First-principles data

We ran hybrid DFT (HSE06) on hexagonal SrRu3Ga2 (space group #191) and found that its net magnetic moment μ is 0.60 μB/atom.

When rhombohedral Mg3AlGaSe6 (space group #160) (-1.5% uniaxial strain along [1-100]) is calculated with HISS+SOC, the calculated band gap is 0.68 eV.

We ran hybrid DFT (HSE06) on NaInZrSe3 (space group P21/m) and found that its cell volume per atom is 26.0 Å³/atom.

When rhombohedral Sr2FeAgO6 (space group #148) is calculated with MACE-MPA-0 (machine-learned potential) (remark: without LO-TO splitting), the top zone-centre optical mode is 424 cm-1.

When cubic Mo6AlGe (space group #200) is calculated with rSCAN (remark: doubtful: it includes the strain energy of another functional's geometry), the formation energy referenced to the Pm-3n phases of Mo3Ge and Mo3Al is -12.30 meV/atom.

We ran DFT (LDA) on tetragonal Zr2Ga (space group #140) and found that its near-Fermi-level density of states (DOS, window half-width ≈ 0.2 eV) is 0.916 states/eV per atom.

When tetragonal RbKMgGeO4 (space group #82) is calculated with r²SCAN+D3(BJ)-ATM, the average ε∞ is 2.703, the static refractive index n(0) averaged over directions is 1.644 and the optical birefringence (extraordinary minus ordinary) is -0.014.

When rhombohedral Pb3MgS3Se (space group #160) is calculated with optB88-vdW, the heat of formation is -0.88 eV/atom.

We ran vdW-DF on MgAgAl4 (space group C2/m) (+2.4% biaxial strain in the (001) plane, other dimensions held) and found that its calculated band gap is 0.00 eV.

When hexagonal BaAs (space group #187) is calculated with hybrid DFT (HSE06), the calculated band gap is 0.88 eV.

We ran PBEsol+D3 on monoclinic BaAgAuSiSe4 (space group #5) (remark: doubtful: it includes the strain energy of another functional's geometry) and found that its formation energy referenced to the I222 phases of BaAu2SiSe4 and BaAg2SiSe4 is -2.905 meV/atom.

We ran GFN1-xTB (tight binding) on 2H-SiC (space group #186) (-1.5% uniaxial strain along [0001]) and found that its cell volume per atom is 11.2 Å³/atom. As measured, unstrained SiC (P63mc) has a volume of 10.34 Å³/atom (diffraction).

When HgZnSn2P4 (space group I-4) is calculated with PET-OMAD-S (machine-learned potential), the heat of formation is -0.08 eV/atom.

When orthorhombic BaSn3Te4 (space group #65) is calculated with DFT (PBEsol) (remark: doubtful: the gap is so narrow that the bands may be inverted), the me* is 0.10 m₀.

When tetragonal Sr3SiO5 (space group #140) is calculated with DFT (PBEsol), the εs is 23.2.

When tetragonal Ba4Mg (space group #87) is calculated with PET-OMat-S (machine-learned potential), the cell volume per atom is 55.3 Å³/atom.